Simulation summary

A (110)-oriented surface of Sn4Pt in Ccce (8.5 Å thick film) was studied in DFT-PBE, where its work function equals 4.14 eV. Experiment gives Sn4Pt (orthorhombic Sn4Pt, Ccce) a work function of 4.7 eV (film, (010) face, photoemission secondary electron cut-off). Within r2SCAN+SOC, a 2D sheet of YBr in P-3m1 (layer number N = 1) is found to have a work function of 4.51 eV.